First-principles data

TiRhCuPb in F-43m was studied in BEEF-vdW (remark: doubtful: the cell is unstable against strain in DFT), where its stiffness matrix element C11 equals 113.3 GPa, its stiffness matrix element C12 equals 130.4 GPa and its stiffness matrix element C44 equals 29.16 GPa. Within DFT-PBEsol, YZnNiSn2 in I-4m2 (remark: without LO-TO splitting) is found to have a highest phonon wavenumber at q = 0 (without LO–TO splitting) of 214 cm⁻¹. Within DFT-r2SCAN, AcLuTe3 in Cmcm is found to have a volume of 35 Å^3/atom. In experiments on unstrained NiTiO3 (R-3), the ordered moment is 2.25 μB (for Ni). ilmenite NiTiO3 (-0.5% [0001] uniaxial strain) was studied in PBEsol+U (remark: not the ground state), where its largest single-site spin moment (m_max) equals 1.786 μ_B. RbK3In4Pb2Sn2 in I4mm was studied in r2SCAN+rVV10, where its formation energy per atom equals -0.3 eV/atom. TaNbPt2 in C2/m (biaxial ε_∥ = +2.4%, (001) plane) was studied in r2SCAN+SOC, where its density of states within about 0.2 eV of the Fermi energy equals 0.820 states/eV per atom, its strain energy per atom equals 26.34 meV atom⁻¹ and its mean in-plane stress σ_∥ (positive = tensile) equals 10.31 GPa. LaY2Cu in P4/mmm was studied in DFT-r2SCAN, where its formation energy per atom equals -0.1 eV/atom. RbSr2O6At in R-3 was studied in DFT (LDA), where its volume equals 17 Å^3/atom. Sr2YAuO6 in Fm-3m was studied in DFT-HSE06 (remark: doubtful: it includes the strain energy of another functional's geometry), where its formation energy per atom equals -2.1 eV/atom. Within DFT-PBEsol, Sr8N4Se in F-43m is found to have a volume of 28 Å^3/atom. Within DFT-PBEsol, Ba2LaZrO6 in C2/m (-1.6% [010] uniaxial strain) is found to have a density of states within about 0.2 eV of the Fermi energy of 0.951 states/eV per atom, a strain energy per atom of 1.628 meV atom⁻¹ and a uniaxial tensile stress (negative in compression) of -2.069 GPa. Zn2GeSiAs4 in I-4 was studied in r2SCAN+D3(BJ), where its volume equals 22 Å^3/atom. Within DFT-PBEsol, GeSiC in Cm is found to have a volume of 14 Å^3/atom. MgInAlO4 in R3m (-1% [0001] uniaxial strain) was studied in MACE-MPA-0 (machine-learned potential), where its strain energy per atom equals 0.710 meV atom⁻¹ and its uniaxial tensile stress (negative in compression) equals -1.964 GPa. CdBeSeTe in P3m1 was studied in DFT-r2SCAN, where its lowest optical phonon frequency at Γ (imaginary shown as negative) equals 23.00 cm⁻¹. WNiSi2 in Cm was studied in DFT-PBEsol, where its calculated VBM–CBM gap equals 0.0 eV. Within HISS, Mg2Pb2SnS5 in R3m (+2.4% [0001] uniaxial strain) is found to have a volume of 23 Å^3/atom. KAg2InCl6 in R-3 was studied in PET-OMAD-S+D3(BJ) (machine-learned potential), where its volume equals 26 Å^3/atom. MgZn5Te6 in P3m1 was studied in optB86b-vdW, where its volume equals 30 Å^3/atom. As measured, unstrained PtTe (R-3m) has a volume of 22.65 Å³/atom (diffraction). Within r2SCAN+D3(BJ), PtTe in R-3m (-1.2% uniaxial strain along [1-100]) is found to have a volume of 23 Å^3/atom. Within r2SCAN+SOC, Ti4Pt4Pb3Si in Amm2 (remark: doubtful: it includes the strain energy of another functional's geometry) is found to have a formation energy per atom of -0.7 eV/atom. V5S4 in I4/m was studied in DFT-PBEsol, where its formation energy per atom equals -1.1 eV/atom. MnRh2Al3 in P4/mmm (+3% biaxial strain in the (110) plane) was studied in DFT-r2SCAN, where its density of states within about 0.2 eV of the Fermi energy equals 0.301 states/eV per atom, its near-E_F spin polarization equals -20.15 %, its largest single-site spin moment (m_max) equals 3.205 μ_B, its strain energy per atom equals 20.35 meV atom⁻¹ and its mean in-plane stress σ_∥ (positive = tensile) equals 7.485 GPa. HfCu2In in Fm-3m was studied in BLYP, where its density of states within about 0.2 eV of the Fermi energy equals 0.358 states/eV per atom and its Fermi velocity averaged over the Fermi surface equals 6.817 10⁵ m/s.